Calculated properties

crystal	space group	system	method	remark	result	experiment
cubic TiNbRu4	F-43m	using the TiNbCo4 cell parameters	DFT-LDA	-	density of states N(E) averaged over approximately E_F ± 0.2 eV 0.799 states/eV per atom	-
rhombohedral GeSn4	R-3m	-	MACE-MPA-0 (machine-learned potential)	-	elastic stiffness constant C44 9.50 GPa	-
Hf6O	P-31c	+1% biaxial strain in the (0001) plane	PET-OMat-S (machine-learned potential)	-	volume 19.9 Å³ per atom	-
trigonal CdZn3S2Se2	P3m1	-	DFT (PBE)	-	calculated VBM–CBM gap 1.19 eV	-
orthorhombic TiNBr	Cmmm	under an applied pressure of 6 GPa	DFT (r2SCAN)	-	density of states N(E) averaged over approximately E_F ± 0.2 eV 0.246 states/eV per atom	-
trigonal Na2BaMgPNO8	P3	+1.2% axial strain in the [11-20] direction	DFT (PBE)	-	volume 12.3 Å³ per atom	-
Pb3HfSn2S9	Cmmm	-	PET-OMat-S (machine-learned potential)	-	volume 26.0 Å³ per atom	-
hexagonal Y2LuScO6	P-6m2	-	SevenNet-l3i5 (machine-learned potential)	without LO-TO splitting	highest Γ-point phonon frequency 607 cm⁻¹	-
rhombohedral ScPb3B3	R3m	-	DFT (PBE)	doubtful: it includes the strain energy of another functional's geometry	ΔH_f 0.70 eV/atom	-
wurtzite CdS	P63mc	-	HSE06@PBE	-	calculated VBM–CBM gap 1.99 eV	band gap = 2.45 eV (wurtzite)
orthorhombic HfZrAs4	Pmn2_1	(100) plane strained biaxially by +3%, remaining dimensions unchanged	revPBE	-	density of states N(E) averaged over approximately E_F ± 0.4 eV 0.176 states/eV per atom; energy relative to the unstrained structure 26.01 meV per atom; half-trace of the in-plane stress tensor (compression negative) 6.508 GPa	-
cubic ZnTe	F-43m	+0.8% biaxial strain parallel to (001)	bond-order (force field)	-	wavenumber of the lowest-lying optical phonon at the Brillouin zone centre (negative if imaginary) 238.6 cm⁻¹	-
B20 CoSi	P213	-1% uniaxial strain along [001]	GFN1-xTB (tight binding)	-	wavenumber of the lowest-lying optical phonon at the Brillouin zone centre (negative if imaginary) 166.6 cm⁻¹	-
trigonal TaNbSSe3	P3m1	-	PBE+D3(BJ)	-	density 7.240 g/cm3; mean nearest-neighbour distance 2.552 Å; a 3.391 Å; unit cell dimension c 12.50 Å; mean bond length between the Nb site and its 6 nearest neighbours 2.589 Å	-
orthorhombic B4N3As	Pmm2	-	GFN1-xTB (tight binding)	doubtful: it relaxed to a cell whose proportions differ from the given one's by over 8%	density of states N(E) averaged over approximately E_F ± 0.2 eV 0.139 states/eV per atom	-
cubic Pb2TiSnO6	Fm-3m	-	DFT (r2SCAN)	-	reciprocal of the direction-averaged inverse hole effective mass 0.844 m0	-
CdZn4Se5	I-4m2	-2% uniaxial strain along [001]	DFT (PBE)	-	average lateral strain 0.769 %	-
HfZrO3Te	Pmm2	-	DFT (PBEsol)	-	density 6.925 g/cm3; mean nearest-neighbour distance 2.167 Å; a 3.231 Å; b-axis lattice constant 3.978 Å; unit cell dimension c 8.308 Å; mean bond length between the Te site and its 2 nearest neighbours 2.820 Å	-
L21 Ni2MnIn	-	-	DFT (PBE)	-	a 6.063 Å; density 8.559 g/cm3; mean nearest-neighbour distance 2.625 Å	a = 6.068 Å (diffraction)
triclinic Cd3Br4Cl2	P-1	-	PBE0@PBE	-	calculated VBM–CBM gap 4.75 eV	-
trigonal Sc2GaN3	P-3m1	using the Sc2InN3 cell parameters	hybrid DFT (HSE06)	-	calculated direct gap E_g,dir 3.172 eV	-
tetragonal Ti2CO2	I-4m2	+2.4% biaxial strain parallel to (110)	PBE+D3(BJ)	-	out-of-plane strain ε_⊥ for the (110) orientation -2.040 %	-
B2 IrAl	Pm-3m	-	DFT (r2SCAN)	-	mean magnitude of the group velocity on the Fermi surface 5.043 10⁵ m/s; temperature of fusion (T_fus) 2591 K	melting point = 2393 K (phase-diagram study by thermal analysis)
tetragonal RbCuMnS2	I-4m2	-	DFT (PBEsol)	-	magnetic moment per atom 1.00 μB/atom	-